Computed values

compound & symmetry & theory & result & experiment \\
\hline
PdTl$_6$O$_2$ & P-31m & HSE06 & crystallographic density D$_x$ 10.31 g/cm^3; E$_{compound}$ − E$_{competing}$ phases 169 meV/atom & - \\
Ba$_2$Mg(BO$_3$)$_2$ & R-3m & HSE06 & calculated E$_g$ (direct) 6.55 eV; crystallographic density D$_x$ 5.03 g/cm^3; E$_{compound}$ − E$_{competing}$ phases -13 meV/atom & - \\
Ca$_3$SiO & C222$_1$ & HSE06 & ΔH$_f$ -1.48 eV/atom & - \\
NaUO3F & R3m & HSE06 & calculated E$_g$ 4.05 eV & - \\
MgPtSn & P42/mmc & r²SCAN & average 700–1350 nm optical absorption per particle volume for a small spherical nanoparticle in water 3.2 μm² per μm³; average 400–700 nm optical absorption per particle volume for a small spherical nanoparticle in water 31.6 μm² per μm³ & - \\
TlIBr & I-4m2 & r2SCAN+rVV10 & total magnetic moment per atom 0.05 μ_B/atom & - \\
Rb$_2$ZnTiO$_4$ & C222$_1$ & r²SCAN & ΔH$_f$ -2.36 eV/atom & - \\
wurtzite LaN & P63mc & r²SCAN & mean atomic volume 21.9 Å³/atom & LaN (Fm-3m): volume 18.62 Å³/atom (diffraction) \\
ThMg$_2$C$_2$ & P-3m1 & a fit to the RPA's screening (on r2SCAN's bands) & inverse screening length 1.33 Å⁻¹ & - \\
Zr2SnO5 & P21/c & r2SCAN with independent particles and HSE06's gap & high-frequency dielectric constant ε$_∞$ in the independent-particle approximation 5.38; Abbe value 12.8; variation of the optical absorption onset with polarisation 0.02 eV; maximum theoretical power conversion efficiency (PCE) of a solar absorber layer 500 nm thick 1.8 %; α at λ = 589 nm 0.00 per μm & - \\
MnO(OH) & Pmn2$_1$ & r2SCAN+rVV10 & crystallographic density D$_x$ 4.40 g/cm^3; energy of cohesion 4.62 eV/atom & MnO(OH) (manganite (γ), P21/c): density 4.3 g/cm³ \\
KAg$_2$S$_2$ & I4/mmm & the learned potential PET-MAD, at its own relaxed structure and not DFT's & average atomic volume at the MLIP-relaxed geometry 22.21 Å³/atom; MLIP formation energy of the MLIP-relaxed structure -0.485 eV/atom; energy above hull (E$_{hull}$) from relaxation with only a machine learning interatomic potential 86 meV/atom & - \\
Ge$_2$TeI$_2$ & P-3m1 & r2SCAN+D4 & minimum VB1–VB2 splitting over states near the VBM 1.01 eV; minimum eigenvalue of the hole effective-mass tensor 0.33 m₀; highest hole effective mass in any crystal direction 1.10 m₀; vertical energy spacing from the valence band edge to the next band below 1.33 eV; mean in-plane effective mass of holes m$_h$* 0.33 m₀; absolute CBM offset between spin channels 0.00 eV & - \\
Y3Pb2Ge3 & Cmcm & r2SCAN+rVV10 & largest plasma energy ħω_p along any direction 5.08 eV; largest minus smallest principal plasma frequency 3.33 eV & - \\
TbBiNb$_2$O$_8$ & C2 & r²SCAN & highest piezoelectric coupling k² for thickness-longitudinal vibration 0.6 %; piezoelectric charge coefficient d$_{33}$ along the direction of its maximum 6.8 pC/N; maximum longitudinal piezoelectric constant e$_{33}$ 0.59 C/m2; largest transverse piezoelectric stress coefficient e$_{31}$,f of a film clamped in plane 1.15 C/m2; piezoelectric voltage coefficient g$_{33}$ along the direction of its maximum 26.4 mV m/N; maximum energy harvesting figure of merit e$_{31}$,f²/ε 5.8 GPa & - \\
Li$_4$SeBr$_2$ & Amm2 & r2SCAN+D4 & calculated E$_g$ 3.94 eV & - \\
PaRe$_2$ & I4$_1$/amd & PBEsol, at 300 K with vibrations & mean atomic volume at T = 300 K from the PBEsol functional with lattice vibrations 18.33 Å³/atom & - \\
BiTiSbO$_6$ & P-31c & HSE06 & calculated E$_g$ (direct) 3.03 eV; crystallographic density D$_x$ 6.74 g/cm^3 & - \\
RaAsS$_3$ & C2/m & HSE06 & calculated E$_g$ 2.62 eV & - \\
Rb$_2$OTe & Cmc2$_1$ & r²SCAN & crystallographic density D$_x$ 4.10 g/cm^3; E$_{compound}$ − E$_{competing}$ phases 7 meV/atom; energy of cohesion 3.07 eV/atom & - \\
SrMg$_5$Sn$_3$ & P4/mmm & r²SCAN & calculated E$_g$ 0.00 eV & - \\
EuB$_6$ & Pm-3m & r²SCAN & crystallographic density D$_x$ 5.03 g/cm^3; E$_{compound}$ − E$_{competing}$ phases -176 meV/atom; energy of cohesion 6.17 eV/atom; DOS at the Fermi level 0.26 per eV per atom & density 4.91 g/cm³ (300 K, pycnometric) \\
CaNb$_2$O$_6$ & P-3 & HSE06 & static dielectric constant ε$_0$ 19.9 & CaNb2O6 (Pbcn): static permittivity 18.1 (powder, microwave dielectric measurement) \\
KNa2Te3 & Cmcm & a learned potential, which relaxed it where DFT didn't & average atomic volume at the MLIP-relaxed geometry 34.92 Å³/atom; MLIP formation energy of the MLIP-relaxed structure -0.850 eV/atom; energy above hull (E$_{hull}$) from relaxation with only a machine learning interatomic potential 52 meV/atom & - \\